[DFT-r2SCAN] Cu2FeSnSe4 in I-42m, No. 121: formation energy = -0.36 eV/atom [measured: formation enthalpy -254 kJ/mol (298.15 K, calorimetry of direct synthesis from the elements)]
[DFT-r2SCAN] Mn6GaGe in P-6m2: largest atomic moment = 3.69 μB, magnetisation = 0.61 T, size of the spin polarisation at Fermi level = 32 %, lead of parallel spins over the best other order = -86 meV per magnetic atom